First-principles data

We ran TASK on AgCsI2 (#129) and found that its mean electron effective mass is 0.42 electron masses.

We ran LDA on BiIn2O6Sb (#31) and found that its formation energy is -1.50 eV per atom.

We ran r²SCAN on NZr2 (#141) ((001) biaxial strain, ε = +1.5%) and found that its lowest optical phonon at the zone centre (negative if imaginary) is 159.4 cm⁻¹.

We ran r²SCAN on PbSeSnTe (#25) and found that its lowest optical phonon at the zone centre (negative if imaginary) is 39.32 cm⁻¹.

We ran LDA on Br6Li2SbTl (#148) and found that its volume is 29.8 Å³ per atom.

When GaMg2Ti (#123) is calculated with PBEsol, the bulk modulus is 74 GPa.

We ran r²SCAN on GePb9Sn2 (#156) (remark: without LO-TO splitting) and found that its highest zone-center phonon frequency is 167 cm⁻¹.

We ran PET-OMat-S (machine-learned potential) on KAlC2O6 (R-3) (remark: without LO-TO splitting) and found that its highest zone-center phonon frequency is 1410 cm⁻¹.

We ran PET-MAD-S 1.6 (machine-learned potential) on Ba2CaNbO6 (#12) (-4.5% axial strain along [100] at fixed cross-section) and found that its energy relative to the unstrained cell is 19.81 meV/atom and its uniaxial stress, positive in tension is -9.621 GPa.

As measured, CoC2N2S2 (C2/m) at ambient pressure has a density of 1.955 g/cm³. As measured, CoC2N2S2 (C2/m) has a = 10.612, b = 3.709, c = 6.14 Å (1.5 K, neutron powder diffraction, on the paper's own axes). When CoC2N2S2 (C2/m) (at 2 GPa) is calculated with r2SCAN+rVV10, the lattice constant a is 10.46 Å, the lattice constant b is 3.592 Å, the density is 2.762 g/cm³, the mean distance to the nearest neighbour is 1.414 Å, the shortest distance from S to its first shell of neighbours is 1.638 Å and the longest distance from S to its first shell of neighbours is 1.638 Å.

We ran TM on NOs2 (#194) and found that its volume is 11.3 Å³ per atom.

When Ba2H2Se (#164) is calculated with BEEF-vdW, the hole mass (harmonic mean over directions) is 0.754 m_e, the shear modulus (Hill average) is 18.17 GPa, the Young's modulus (Hill average) is 45.21 GPa, the elastic constant C11 is 50.42 GPa and the elastic constant C12 is 15.45 GPa.

When Hf2Sn (#65) ((100) biaxial strain, ε = +1%) is calculated with r²SCAN, the lowest optical phonon at the zone centre (negative if imaginary) is 84.90 cm⁻¹.

We ran r²SCAN on TiPd5Sb (P4/mmm) and found that its lattice constant a is 3.958 Å, its lattice constant c is 7.474 Å, its density is 9.953 g/cm³ and its mean distance to the nearest neighbour is 2.713 Å.

When AlBi2O6Sc (#146) ((0001) biaxial strain, ε = +1.5%) is calculated with r²SCAN, the energy relative to the unstrained cell is 5.517 meV/atom and the mean in-plane stress, positive in tension is 4.597 GPa.

We ran r²SCAN on monoclinic AlNbO4 (C2/m) (-1% biaxial strain in the (001) plane) and found that its theoretical smallest direct gap is 4.283 eV.

Experimentally, ZnS (sphalerite, F-43m) has a band gap of 3.8 eV (p-type). We ran DD-PBE0 on sphalerite (zinc(II) sulfide) ((110) biaxial strain, ε = -2%) and found that its theoretical smallest direct gap is 3.398 eV.

When CaSnSb2O8 (Cmmm) is calculated with PBEsol (remark: doubtful: it relaxed to a cell whose proportions differ from the given one's by over 8%), the formation energy is -1.79 eV per atom.

We ran PBEsol on CaO6TaV (#8) (remark: doubtful) and found that its volume is 16.1 Å³ per atom.

We ran PBEsol on Na2InRhCl6 (R3) and found that its volume is 25.2 Å³ per atom.

We ran rVV10 on Nb2S6Sn (#164) and found that its lowest optical phonon at the zone centre (negative if imaginary) is 26.01 cm⁻¹.

We ran PBEsol on Ca2OTe (#122) (remark: doubtful: the cell is unstable against strain in DFT) and found that its elastic constant C11 is 115.3 GPa, its elastic constant C12 is 40.60 GPa, its elastic constant C13 is 32.80 GPa, its elastic constant C33 is 43.90 GPa and its elastic constant C44 is 21.83 GPa.

We ran rVV10 on ordered InTe0.25Se0.5S0.25 (#6) and found that its bulk modulus is 26 GPa.

We ran HSE06 on BaCa2PSb (#99) and found that its theoretical smallest direct gap is 2.338 eV and its hole mass (harmonic mean over directions) is 1.111 m_e.